Calculated properties

Formula & Space group & Case & Theory & Remark & Result & experiment \\
\hline
PbCl2-type YbH2 & - & (110) slab, film thickness 4.4 Å & HSE06 & 4f levels left out & electron affinity (EA) 1.29 eV & - \\
ordered Ge0.75Si0.25 & P3m1 & - & PBE & - & cell parameter a 4.012 Å; lattice parameter c 13.17 Å & - \\
AgMg & R-3m & (10-10) slab, film thickness 5.2 Å & PET-OMAD-S (machine-learned potential) & - & γ_surf 0.86 J/m2 & - \\
ZnSnN2 & R3m & - & RPBE & - & calculated largest gap near E_F 0.265 eV; calculated occupied-unoccupied gap 0.000 eV & - \\
wurtzite CdS & P63mc & (10-10) slab, film thickness 3.6 Å & r²SCAN+D4 & - & γ_surf 0.43 J/m2 & - \\
rocksalt PbSe & Fm-3m & (110) slab, film thickness 8.8 Å & PBE & - & γ_surf 0.24 J/m2 & - \\
ordered Hf0.5Ti0.5N & P2/m & Vac_Hf^{0} (site 2 of 2), supercell size: 24 atoms & PBE & - & mean radial shift ⟨Δr⟩ of the defect's first neighbours (negative if inward) 0.060 Å; max. displacement of host atoms 0.172 Å & - \\
Mg4Ge4SN7 & P1 & middle dopant pair & PBEsol & - & energy of the pair relative to the two isolated defects -0.456 eV & - \\
cotunnite-type CaH2 & Pnma & La_Ca, 1 of 8 replaced & MACE-MPA-0 (machine-learned potential) & - & energy of substitution 0.27 eV & - \\
ordered Zn0.5Cd0.5Te & P-4m2 & Bi_Zn, 1 of 8 replaced & PBEsol & doubtful: it includes the strain energy of another functional's geometry & energy of substitution 1.84 eV & - \\
Li3Ag & Fm-3m & neutral H interstitial, 32-atom cell, Ag-rich & optB86b-vdW & doubtful: it includes the strain energy of another functional's geometry & E_f -0.24 eV & - \\
Si5C & I-4m2 & Vac_Si^{0} (site 1 of 3), silicon-rich, 30 atoms/cell & PET-MAD-S 1.6 (machine-learned potential) & - & E_f 1.15 eV & - \\
rhombohedral NbLiO3 & R3c & - & LAK & - & atomic volume 11.0 Å³/atom & volume = 10.62 Å³/atom (293 K, diffraction) \\
zincblende ZnS & - & (110) slab, film thickness 9.6 Å & RPBE & - & electron affinity (EA) 3.55 eV & electron affinity = 3.8 eV ((110) face, photoemission ionisation energy minus band gap) \\
antifluorite Na2Te & - & (110) slab, film thickness 7.8 Å & HSE06@PBE & - & ionization energy 5.09 eV & - \\
Zn2MgO3 & Cm & Cu_Mg (site 1 of 2), 1 of 6 replaced & MACE-MPA-0 (machine-learned potential) & - & energy of substitution 4.61 eV & - \\
AgAuNiPd & Cm & - & SevenNet-l3i5 (machine-learned potential) & - & Voigt–Reuss–Hill shear modulus 34.80 GPa; modulus of elasticity (Hill average) 96.45 GPa; ν_VRH 0.386 & - \\
SnPb2S2Se & Cm & (010) slab, film thickness 4.3 Å & PBE0@PBE & - & electron affinity (EA) 2.74 eV & - \\
CsRbOs4O12 & I-4m2 & neutral Os vacancy, 36-atom cell & PBEsol & - & mean radial shift ⟨Δr⟩ of the defect's first neighbours (negative if inward) 0.164 Å; max. displacement of host atoms 0.489 Å & - \\
ordered Ge0.5Si0.5O2 & Pmn21 & (100) slab, film thickness 5.6 Å & HSE06@PBE & - & calculated min. direct gap 4.676 eV & - \\
LaY2AlO6 & Cmc21 & - & SevenNet-0 (machine-learned potential) & - & atomic volume 14.2 Å³/atom & - \\
AuAgTe & Cmcm & (100) slab, film thickness 4.4 Å & PBEsol & - & average distance from each atom to its closest neighbor 2.620 Å; geometric slab thickness excluding atomic radii 3.567 Å; minimum atomic pair distance r_min 2.614 Å & - \\
Al4Co3Ru & P4/mmm & - & SevenNet-0 (machine-learned potential) & - & formation energy per atom -0.66 eV/atom & - \\
SnCuAg2 & Pmn21 & (100) slab, film thickness 7.1 Å & PET-OMat-S (machine-learned potential) & - & γ_surf 0.64 J/m2 & - \\
SnTi3O8 & Immm & N_O (site 1 of 3), 3.12% N doping & PBEsol & - & total magnetization of the cell 1 μ_B; highest spin magnetic moment among all atomic sites 0.566 μ_B & - \\
R-Nb2O5 & - & (100) slab, film thickness 12.9 Å & PBEsol & - & γ_surf 0.77 J/m2 & - \\
C11b NbSi2 & - & - & PBE & - & formation energy per atom -0.46 eV/atom & NbSi2 (hexagonal, P6222): formation enthalpy = -138.1 kJ/mol (298 K) \\
SnSi3 & P3m1 & - & MACE-MPA-0 (machine-learned potential) & - & formation energy per atom 0.13 eV/atom & - \\
GeSi3 & P2/m & (001) surface, 20.3 Å film, hydrogen-capped & HSE06@PBE & - & calculated bandgap 1.21 eV & - \\
Cu2CeSiGe & I4mm & - & PBEsol & doubtful: it includes the strain energy of another functional's geometry & formation energy per atom -0.55 eV/atom & - \\
Al2FeF9 & P-3m1 & - & PBE & - & cell parameter a 5.266 Å; lattice parameter c 6.480 Å; calculated density 2.996 g/cm^3; average distance from each atom to its closest neighbor 1.833 Å; average distance d_avg from Al to the 6 nearest atoms 1.826 Å & - \\
SnSiO4 & C2221 & - & PBE & - & S-wave velocity of the polycrystalline material 2.283 km/s; Debye temperature from elastic constants 284.7 K & - \\